Calculated properties

When B2 AuCd (+1.6% (001) biaxial strain) is calculated with revPBE (remark: without LO-TO splitting), the highest zone-center phonon frequency is 121 cm⁻¹.
We ran PBEsol on rhombohedral ScInN2 (space group R-3m, rhombohedral) (remark: without LO-TO splitting) and found that its highest zone-center phonon frequency is 581 cm⁻¹.
We ran PBEsol on ZnTe (+2% (001) biaxial strain) (remark: without LO-TO splitting) and found that its highest zone-center phonon frequency is 181 cm⁻¹. Measurements on unstrained ZnTe (zinc blende, F-43m) find a highest zone-centre phonon of 177 cm⁻¹ (single crystal, 300 K, off-resonance Raman).
We ran PBEsol+D3 on rock-salt AlN (remark: without LO-TO splitting) and found that its highest zone-center phonon frequency is 489 cm⁻¹. Measurements on AlN (F-43m) find a highest zone-centre phonon of 646 cm⁻¹ (film, infrared spectroscopic ellipsometry).
We ran PBEsol on L12 LuAl3 (+2% (001) biaxial strain) (remark: without LO-TO splitting) and found that its highest zone-center phonon frequency is 280 cm⁻¹.
We ran MACE-MPA-0 (machine-learned potential) on orthorhombic V4CN3 (space group Cmmm, orthorhombic) (remark: without LO-TO splitting) and found that its highest zone-center phonon frequency is 579 cm⁻¹.
We ran PET-OMAD-S (machine-learned potential) on orthorhombic HfPd (space group Cmcm, orthorhombic) (fixed HfAl cell) (remark: without LO-TO splitting) and found that its highest zone-center phonon frequency is 178 cm⁻¹.
When Co4Cu3Al7 (space group P3m1) is calculated with EAM (force field) (remark: doubtful: it relaxed to a cell whose proportions differ from the given one's by over 8%; without LO-TO splitting), the highest zone-center phonon frequency is 308 cm⁻¹.
We ran MACE-MPA-0 (machine-learned potential) on KMgBiH6 (space group P3m1) (remark: without LO-TO splitting) and found that its highest zone-center phonon frequency is 1631 cm⁻¹.
When Y2ScInN4 (space group P2/m) is calculated with PET-MAD-S 1.6 (machine-learned potential) (remark: without LO-TO splitting), the highest zone-center phonon frequency is 577 cm⁻¹.
When cubic CsI (space group Pm-3m, cubic) (fixed CsBr cell) is calculated with PET-OMat-S (machine-learned potential) (remark: without LO-TO splitting), the highest zone-center phonon frequency is 77 cm⁻¹. In experiments on unstrained CsI (Pm-3m), the highest zone-centre phonon is 63.7 cm⁻¹ (give or take 1.7).
We ran PET-OMat-S (machine-learned potential) on rhombohedral Co5Mo3 (space group R32, rhombohedral) (remark: without LO-TO splitting) and found that its highest zone-center phonon frequency is 309 cm⁻¹.
When tetragonal In3PAs2 (space group I-4m2, tetragonal) is calculated with PET-OMAD-S (machine-learned potential) (remark: without LO-TO splitting), the highest zone-center phonon frequency is 300 cm⁻¹.
When trigonal Ga2CCl2 (space group P-3m1, trigonal) is calculated with r2SCAN+rVV10 (remark: without LO-TO splitting), the highest zone-center phonon frequency is 546 cm⁻¹.
When monoclinic Sc3In3AlN7 (space group Cm, monoclinic) is calculated with MACE-MPA-0 (machine-learned potential) (remark: without LO-TO splitting), the highest zone-center phonon frequency is 569 cm⁻¹.
We ran PET-OMat-S (machine-learned potential) on trigonal MgSn2SSe2 (space group P-3m1, trigonal) (remark: without LO-TO splitting) and found that its highest zone-center phonon frequency is 244 cm⁻¹.
When CuPt-ordered In2PAs is calculated with PET-OMAD-S (machine-learned potential) (remark: without LO-TO splitting), the highest zone-center phonon frequency is 305 cm⁻¹.
We ran SevenNet-l3i5 (machine-learned potential) on BiSbO4 (space group Cmmm) (remark: without LO-TO splitting) and found that its highest zone-center phonon frequency is 672 cm⁻¹. In the lab, BiSbO4 (C2/c) shows a highest zone-centre phonon of 783 cm⁻¹ (powder, Raman).
We ran AM05 on orthorhombic SnGeO4 (space group Cmmm, orthorhombic) (+1.5% strain applied along the [100] axis) (remark: without LO-TO splitting) and found that its highest zone-center phonon frequency is 747 cm⁻¹.
When hcp Ir (+2% equibiaxial strain in (0001), other strain components zero) is calculated with PBEsol (remark: without LO-TO splitting), the highest zone-center phonon frequency is 191 cm⁻¹.
When tetragonal KCuCrN2 (space group P-4m2, tetragonal) is calculated with PET-OMat-S (machine-learned potential) (remark: without LO-TO splitting), the highest zone-center phonon frequency is 516 cm⁻¹.
When monoclinic PtNi3GeSi3 (space group Pm, monoclinic) is calculated with MACE-MPA-0 (machine-learned potential) (remark: without LO-TO splitting), the highest zone-center phonon frequency is 380 cm⁻¹.
When Ti3Al3C5 (space group P63/mmc) is calculated with SevenNet-0 (machine-learned potential) (remark: without LO-TO splitting), the highest zone-center phonon frequency is 785 cm⁻¹.
We ran PET-OMat-S (machine-learned potential) on rhombohedral In3GaNAs3 (space group R3m, rhombohedral) (remark: without LO-TO splitting) and found that its highest zone-center phonon frequency is 478 cm⁻¹.